First-principles data

In experiments on Cu2MnAl (Fm-3m), the volume is 13.17 Å³/atom (diffraction). According to r²SCAN, L21 Cu₂MnAl has a volume per atom of 12.9 A^3/atom.
At the r²SCAN level, famatinite-type Ga₀.₇₅Al₀.₂₅As shows a volume per atom of 22.8 A^3/atom.
According to r²SCAN, ZnAl₂Si₂ [P2/c] has a volume per atom of 17.4 A^3/atom.
According to r²SCAN, Ga₄Sb₂O₉ [Pbam] has a volume per atom of 12.8 A^3/atom.
At the r²SCAN level, TiNi₅Ge [P1̄] shows a volume per atom of 11.4 A^3/atom.
According to r²SCAN, In₂GeO₂ [C2/m] has a volume per atom of 19.3 A^3/atom.
According to r²SCAN, Rh₇IrAl₈ [P4/mmm] has a volume per atom of 13.2 A^3/atom.
According to r²SCAN, Sr₄ZnO₅ [P2₁] has a volume per atom of 16.2 A^3/atom.
According to r²SCAN, Mg₃N₂ [C2/m] has a volume per atom of 12.4 A^3/atom.
At the r²SCAN level, Gd₂MgO₄ [P2₁/m] shows a volume per atom of 13.4 A^3/atom.
At the r2SCAN+rVV10 level, MnZn₂Ga₂P₄ [P4̄2₁m] shows a volume per atom of 18.7 A^3/atom.
According to r²SCAN, In4WO5 [I-4] has a volume per atom of 19.7 A^3/atom.
At the r2SCAN+U+rVV10 level, Bi2NiHfO6 [P21/c] shows a volume per atom of 12.7 A^3/atom.
According to r2SCAN+rVV10, ScAl₄Bi₄ [P2/m] has a volume per atom of 25.6 A^3/atom.
According to r²SCAN, NaFeCr₄S₈ [Cm] has a volume per atom of 18.9 A^3/atom.
At the r2SCAN+rVV10 level, Y₂ZnNiSe₅ [P6₃/mmc] shows a volume per atom of 23.1 A^3/atom.
At the r²SCAN level, BaZrNbSe₅ [C2/m] shows a volume per atom of 27.2 A^3/atom.
At the r2SCAN+U level, Ba₂NiPdO₅ [P2₁/c] shows a volume per atom of 15.7 A^3/atom.
At the r²SCAN level, Cr₂Co₄P₃ [Pnma] shows a volume per atom of 11.2 A^3/atom.
According to HSE, ZnNiFeGaO₅ [P3m1] has a volume per atom of 10.6 A^3/atom.
At the r2SCAN+rVV10 level, AuSb₄P₅ [P2] shows a volume per atom of 25.1 A^3/atom.
At the r2SCAN+U level, CuMn₃O₄ [C2/m] shows a volume per atom of 11.6 A^3/atom.
According to r²SCAN, CaMn₃Ge [C2] has a volume per atom of 18.8 A^3/atom.
Experiment gives MnFe2O4 (Fd-3m) a volume of 10.96 Å³/atom (diffraction). According to r2SCAN+U+rVV10, jacobsite (MnFe₂O₄) has a volume per atom of 11.0 A^3/atom.